Calculated properties

Compound, Symmetry, System, Theory, Cell volume per atom [Å3/atom], experimental value
Li3FeAl2O6, C2/m, -, r²SCAN+U, 8.4, -
Eu4RhPt3, Pmm2, -, r2SCAN, 23.9, -
GdYbO2F, P-3m1, -, r2SCAN, 14.1, -
SnOsSe, Pmn21, no spin, r2SCAN, 19.7, -
Hf2Pd2InSb, I-42d, -, PBE, 21.5, -
rock-salt KCl, Fm-3m, -, r²SCAN+rVV10, 30.3, "volume = 31.08 Å³/atom (298 K, diffraction)"
LuPt2B, P6_222, -, PBEsol, 15.5, -
Ta3CoTe, Pmmn, -, r²SCAN+rVV10, 19.4, -
LiGeBr3, R3c, -, r²SCAN+rVV10, 27.6, -
Ni2CdB, C2/m, -, r2SCAN, 11.3, -
double perovskite Cs2NaBiI6, -, -, r²SCAN+rVV10, 45.5, -
KSi3AsS5, P1, -, r²SCAN+rVV10, 22.7, -